Computed values

| crystal | symmetry | case | functional | remark | result | lab value |
|---|---|---|---|---|---|---|
| AlBr$_{4}$Ga | Pnna | - | the Bethe-Salpeter equation (on r2SCAN's bands) | - | binding energy of the lowest singlet exciton by the Bethe-Salpeter equation 0.895 eV; height of the first bright exciton above the lowest singlet 20 meV; separation of the lowest singlet from the first that isn't dark 20 meV; total oscillator strength of the first bright exciton 3.49 per nm³; best-polarised oscillator strength of the first bright exciton 10.5 per nm³; height of the lowest singlet exciton above the lowest triplet 811.5 meV | - |
| La3MgSb2 | P-4m2 | - | r²SCAN | - | energy of formation -0.96 eV per atom | - |
| AlLuO$_{6}$Te | P312 | - | r2SCAN+rVV10 | - | volume 11.4 Å³ per atom | - |
| Ni$_{2}$SiZn | Fm$\bar{3}$m | - | r²SCAN | - | density 7.87 g/cm³; energy above competing phases 59 meV/atom; cohesive energy 4.23 eV/atom; states at Fermi level 0.40 per eV per atom | - |
| chalcopyrite LiGaTe2 | I-42d | - | HSE06 | - | theoretical least direct gap 2.57 eV | band gap = 2.31 eV (chalcopyrite) |
| H$_{2}$Li$_{2}$Pt | I4/mmm | - | phonons alone in r2SCAN, at 300 K | - | mean free path of electrons at 300 K in r2SCAN 35.2 nm | - |
| ISb$_{2}$Se | P$\bar{3}$m1 | - | rev-vdW-DF2 | - | energy of formation -0.21 eV per atom | - |
| Ba$_{3}$Cl$_{8}$Pb | I4/mmm | - | r2SCAN+rVV10 | - | energy of formation -2.61 eV per atom | - |
| orthorhombic indium vanadate | - | - | r2SCAN+rVV10 | - | volume 13.3 Å³ per atom | volume = 13.53 Å³/atom (diffraction) |
| Ba$_{3}$WO$_{6}$ (tribarium tungstate) | R$\bar{3}$ | - | r²SCAN | - | energy of formation -2.91 eV per atom | - |
| BeHI | Cmc2$_{1}$ | - | G0W0@r2SCAN (with r2SCAN's spin-orbit coupling added) | - | theoretical least direct gap by G0W0 with spin-orbit coupling 6.14 eV; theoretical excess of the least direct gap over the band gap by G0W0 with spin-orbit coupling 0.15 eV | - |
| Tl2ScInCl6 | Fm-3m | - | r²SCAN | - | electron mass in the lightest direction 1.173 mₑ; electron mass in the heaviest direction 1.173 mₑ; density-of-states mass of the electrons 3.459 mₑ; electrons' distance to the next band at their edge 0.31 eV; hole mass in the lightest direction 0.686 mₑ; hole mass in the heaviest direction 0.686 mₑ | - |
| HfCoSn | P-62m | - | r²SCAN | - | net moment 0.00 μB per atom | - |
| Na2SnTeO6 | P21/c | - | the Bethe-Salpeter equation (on r2SCAN's bands) | - | binding energy of the lowest singlet exciton by the Bethe-Salpeter equation 0.385 eV; separation of the lowest singlet from the first that isn't dark 385 meV; height of the lowest singlet exciton above the lowest triplet 83.2 meV | - |
| Pd$_{2}$Sb$_{2}$Sr | P4/nmm | - | r2SCAN, for the best-conducting or the mean polarisation | - | energy of the lowest plasmon for the best-conducting or the mean polarisation 13.43 eV | - |
| CaPtBi | Pnma | - | r2SCAN+rVV10 | - | density 10.42 g/cm³; energy above competing phases -33 meV/atom; cohesive energy 4.49 eV/atom; states at Fermi level 0.39 per eV per atom | - |
| BiCa$_{2}$H$_{2}$Na | Cmcm | - | derived from G0W0@r2SCAN (with r2SCAN's spin-orbit coupling added) | - | theoretical mismatch between 0.95 eV and the gap by G0W0 with spin-orbit coupling 1.12 eV | - |
| AsMgRb | P4/nmm | - | HSE06 | - | theoretical least direct gap 1.85 eV | - |
| Tl2Ba2O3 | I213 | - | PBEsol | - | mean linear thermal expansion at 300 K in the full quasi-harmonic approximation by PBEsol 27.5 10⁻⁶/K; share of the other modes' expansion at 300 K that stiffening modes cancel, by PBEsol 0.0 % | - |
| CdNiO$_{2}$ | Fd$\bar{3}$m | - | r2SCAN+U | - | mean electron mass 0.23 electron masses | - |
| O$_{8}$PbSnW$_{2}$ | C2 | - | r2SCAN+rVV10 | - | density 7.75 g/cm³; cohesive energy 5.89 eV/atom | - |
| GeSbTh | P4/nmm | - | r²SCAN | - | volume 27.3 Å³ per atom | - |
| C15 Ir$_{2}$Y | - | - | r2SCAN, from the Fermi surface | - | mean plasma frequency 2.44 eV | - |
| OsSiTe | P2/m | - | r²SCAN | - | density 9.99 g/cm³; energy above competing phases 506 meV/atom; cohesive energy 4.83 eV/atom; states at Fermi level 0.41 per eV per atom | - |
| Sr3In8Pb2Te3 | P4/mmm | - | r2SCAN+rVV10 | - | net moment 0.00 μB per atom | - |
| Ba$_{2}$NiSi | Pbcm | - | r²SCAN | the magnetic order is undecided | largest atomic moment 0.24 μB; magnetisation 0.00 T; size of the spin polarisation at Fermi level 0.0 %; lead of parallel spins over the best other order -3.9 meV per magnetic atom | - |
| Al$_{7}$Ni$_{3}$ | Im$\bar{3}$m | - | r²SCAN | - | volume 14.3 Å³ per atom | - |
| CIrLu | P4$_{2}$/mmc | - | r2SCAN+rVV10 | - | width of the hyperbolic range of photon energy 0.00 eV; chroma C* 5; lightness L* 75; redness a* -5; yellowness b* 0.00; least plasma energy over polarisations 4.13 eV | - |
| SrBC3N3 | R-3c | - | HSE06 | - | theoretical band gap 2.66 eV | - |
| SnAs2S | Pmn21 | gap: HSE06, wavelength: 589, thickness: 500 | r2SCAN+rVV10 | - | theoretical Kane energy of the transition across the least direct gap 0.20 eV | - |
| CaTe$_{3}$Y$_{2}$ | C2/m | - | r2SCAN+rVV10, from the optical spectrum | - | plasma energy of the free electrons 3.88 eV | - |
| antifluorite magnesium silicide | - | - | r2SCAN+rVV10 | - | static permittivity 19.5 | static permittivity = 20 |